Calculated properties

## orthorhombic La$_3$Co$_4$Ga$_4$ in Immm
DFT-PBE results
maximum local spin moment: 1.110 Bohr magnetons

## rhombohedral Mg$_4$MnO$_5$ in R$\bar{3}$m, uniaxial strain ε = +1.6% along [0001]
PBEsol+U results
maximum local spin moment: 4.653 Bohr magnetons

## monoclinic Li$_3$Cd$_2$VO$_6$ in C2/m
PBE+U results
maximum local spin moment: 0.000 Bohr magnetons

## cubic LaFeO$_3$ in Pm$\bar{3}$m, at 7.5 GPa
PW91 results
remark: doubtful
maximum local spin moment: 2.339 Bohr magnetons
experiment: LaFeO3 (orthorhombic perovskite, Pnma) at ambient pressure: ordered moment = 4.6 μB (for Fe)

## rhombohedral Cr$_2$O$_3$ in R$\bar{3}$c, biaxially strained by -3% in the (0001) plane, cell otherwise fixed
DFT-PBEsol results
maximum local spin moment: 2.290 Bohr magnetons
E$_{strain}$: 25.56 meV/atom
average in-plane normal stress (+ tensile, − compressive): -14.68 GPa
experiment: unstrained Cr2O3 (R-3c): ordered moment = 2.76 μB (for Cr, extrapolated to 0 K)

## V4GaS8 in F-43m, +1.2% uniaxial strain along [001]
DFT (LDA) results
maximum local spin moment: 1.203 Bohr magnetons
experiment: unstrained V4GaS8 (rhombohedral lacunar spinel, R3m): ordered moment = 0.22 μB (for V, 1.5 K, powder neutron diffraction)

## orthorhombic SrMn$_4$CrO$_7$ in Cmc2$_1$
PBE+U results
maximum local spin moment: 4.500 Bohr magnetons

## orthorhombic Li$_2$CuO$_2$ in Immm
PBE+D3(BJ) results
maximum local spin moment: 0.710 Bohr magnetons
experiment: ordered moment = 0.963 μB (orthorhombic Immm, single crystal, for Cu, 2 K, single-crystal neutron diffraction)